Computed values

Task: estimate the r²SCAN result for cubic CmPt2 [Fd-3m].
Answer: computed E_g^SOC 0.00 eV

Task: estimate the HSE result for monoclinic BiAlS2 [C2/c].
Answer: computed E_g^SOC 0.00 eV

Task: estimate the r²SCAN result for orthorhombic PdRhIrS4 [Imma].
Answer: computed E_g^SOC 0.00 eV

Task: estimate the r2SCAN+rVV10 result for cubic Cs2LiCmCl6 [Fm-3m].
Answer: computed E_g^SOC 3.55 eV

Q: What does r²SCAN give for monoclinic SrPt3Ge2 [C2/m]?
A: The computed E_g^SOC is 0.00 eV.

Q: What does r²SCAN give for tetragonal Ta4Ir [I4/m]?
A: The computed E_g^SOC is 0.00 eV.

Q: What does HSE give for orthorhombic YPtSb [Pnma]?
A: The computed E_g^SOC is 0.00 eV.
Measurements on YPtSb (F-43m) find a band gap of 0.16 eV (high-temperature resistivity).

Task: estimate the r2SCAN+rVV10 result for monoclinic LiIn2PaTe4 [P2/m].
Answer: computed E_g^SOC 0.00 eV

Q: What does r²SCAN give for HfPt2Zn [Pmmn]?
A: The computed E_g^SOC is 0.00 eV.

Task: estimate the r²SCAN result for tetragonal Ca2MgPd4Sn3 [P-4m2].
Answer: computed E_g^SOC 0.00 eV

Task: estimate the HSE result for GaSnS3 [P21].
Answer: computed E_g^SOC 0.00 eV

Q: What does r²SCAN give for orthorhombic WMnB [Pmma]?
A: The computed E_g^SOC is 0.00 eV.

Q: What does r²SCAN give for hexagonal Hf5In3P [P6_3/mcm]?
A: The computed E_g^SOC is 0.00 eV.

Q: What does r²SCAN give for tetragonal YPt2Ga2 [I4/mmm]?
A: The computed E_g^SOC is 0.00 eV.

Q: What does r²SCAN give for IrPdAl2 [P4/mmm]?
A: The computed E_g^SOC is 0.00 eV.

Q: What does HSE give for hexagonal Na4MgCdPb2 [P-6m2]?
A: The computed E_g^SOC is 0.00 eV.